DFT results

When the (11-20) surface of Ga2AlN3 (P3m1) (9.5-Å-thick slab) is calculated with RPBE, the valence band maximum below the vacuum level is 5.53 eV.
We ran DFT (PBEsol) on the (001) surface of baddeleyite-type TiO2 (P21/c) (9.9 Å film) and found that its valence band maximum below the vacuum level is 7.69 eV. Experimentally, TiO2 (P42/mnm) has an ionisation energy of 7.36 eV (single crystal, (001) face, photoelectron spectroscopy).
We ran DFT (PBE) on a 2D form of BiSb3SeS3Te2 (remark: doubtful) and found that its valence band maximum below the vacuum level is 5.77 eV.
We ran r2SCAN+D3(BJ) on the (0001) surface of alpha-quartz GeO2 (P3_221) (9.5-Å-thick slab) and found that its valence band maximum below the vacuum level is 8.67 eV.
When a 2D form of Zr3SeS5 is calculated with DFT (PBEsol), the valence band maximum below the vacuum level is 6.20 eV.
When the (11-20) surface of SnSi2Ge3 (P3m1) (6.0 Å film, hydrogen-capped) is calculated with HSE06 hybrid DFT, the valence band maximum below the vacuum level is 5.05 eV.
When the (0001) surface of 4H-Ge (P63/mmc) (13.4 Å film, hydrogen-capped) is calculated with DFT (PBEsol), the valence band maximum below the vacuum level is 4.26 eV.
When the (0001) surface of Mg2Pt3O8 (R-3m) (9.7 Å film) is calculated with HSE06@PBE, the valence band maximum below the vacuum level is 8.34 eV.
When a sheet of PbSe is calculated with DFT-LDA, the valence band maximum below the vacuum level is 4.72 eV.
We ran HSE06 hybrid DFT on the (10-10) surface of HgZnS2 (P63mc) (3.4 Å film) and found that its valence band maximum below the vacuum level is 6.02 eV.
We ran DFT (PBEsol) on the (0001) surface of AuCu3O2 (R-3m) (11.6-Å-thick slab) and found that its valence band maximum below the vacuum level is 5.09 eV.
When a 2D form of Sn3SSe3Te2 is calculated with r2SCAN meta-GGA (remark: doubtful), the valence band maximum below the vacuum level is 5.79 eV.